First-principles data

r²SCAN+D3(BJ)-ATM predicts that VNbO4 [Pmma] (+3% uniaxial strain along [010]) has a net magnetic moment μ of 0.28 μ_B/atom. DFT-PBEsol gives Mn$_2$OSe [P$\bar{4}$m2, #115] a net magnetic moment μ of 0.00 μ_B/atom. PBEsol+U gives CrF2 [P21/c] a net magnetic moment μ of 1.33 μ_B/atom. DFT-r2SCAN predicts that intermetallic Co$_3$Pd [Imm2, #44] (uniaxial strain ε = -3% along [100]) has a net magnetic moment μ of 1.46 μ_B/atom. PBE+U gives Mn2FeB2O6 [Pnnm] a net magnetic moment μ of 0.00 μ_B/atom. DFT-PBEsol predicts that intermetallic RhCu [Pmma, #51] has a net magnetic moment μ of 0.35 μ_B/atom. optB88-vdW gives intermetallic Fe$_7$Pt [Cmmm, #65] (with the lattice vectors of Fe$_7$Co) a net magnetic moment μ of 1.99 μ_B/atom. DFT-r2SCAN predicts that intermetallic MnFe$_4$Ni$_{11}$ [Cm, #8] has a net magnetic moment μ of 1.45 μ_B/atom. DFT-r2SCAN gives copper cobalt tin selenide (Cu$_2$CoSnSe$_4$) [Fmm2, #42] a net magnetic moment μ of 0.00 μ_B/atom. DFT-r2SCAN predicts that CaMnBi2 [P4/nmm] (+4.5% shear strain between [110] and [001]) (remark: not the ground state) has a net magnetic moment μ of 1.09 μ_B/atom. DFT-PBEsol gives intermetallic Co$_3$AgCuIn [P3m1, #156] a net magnetic moment μ of 0.59 μ_B/atom. DFT-PBE gives PbRuO3 [R3m] (on the lattice of PbZrO3) a net magnetic moment μ of 0.39 μ_B/atom. DFT-r2SCAN predicts that Co3Cu [P-6m2] has a net magnetic moment μ of 1.32 μ_B/atom. DFT-r2SCAN predicts that CaMg$_2$Mn$_2$O$_7$ (calcium magnesium manganese oxide) [Cmc2$_1$, #36] has a net magnetic moment μ of 0.50 μ_B/atom. DFT-PBE predicts that Y$_2$Ti$_2$O$_3$S$_3$ [P$\bar{4}$m2, #115] (at 5 GPa) has a net magnetic moment μ of 0.10 μ_B/atom. DFT-PBEsol gives Mg14CuCoO16 [P4/mmm] (remark: doubtful: a reported test of magnetic order or of stability may not show what is said of it) a net magnetic moment μ of 0.09 μ_B/atom. DFT (LDA) gives cubic SrRuO3 [Pm-3m] (at 5 GPa) a net magnetic moment μ of 0.27 μ_B/atom. When SrRuO3 (orthorhombic distorted perovskite (GdFeO3 type), Pnma) at ambient pressure is measured, the saturation moment per atom is 0.28 μB (high-field magnetization). SCAN predicts that ZrMn6Al3As3 [P-6m2] (+3% biaxial strain in the (0001) plane) has a net magnetic moment μ of 1.05 μ_B/atom. rev-vdW-DF2 gives Mn$_3$Co$_3$AsSbP [P$\bar{6}$, #174] (at 7.5 GPa) a net magnetic moment μ of 1.04 μ_B/atom. PBE+U gives intermetallic EuOs$_4$Bi$_{12}$ [Im$\bar{3}$, #204] a net magnetic moment μ of 0.40 μ_B/atom. DFT-r2SCAN predicts that BaTi$_2$Sb$_2$S [P4/mmm, #123] has a net magnetic moment μ of 0.41 μ_B/atom. DFT-PBE predicts that Fe3Ir2Co3Ga2 [P4mm] has a net magnetic moment μ of 1.41 μ_B/atom. DFT-PBE gives Li2CoGeO4 [P2/m] (+2% uniaxial strain along [010], other dimensions held) a net magnetic moment μ of 0.38 μ_B/atom. DFT-PBE gives SrMnNO$_2$ [P4/mmm, #123] a net magnetic moment μ of 0.39 μ_B/atom.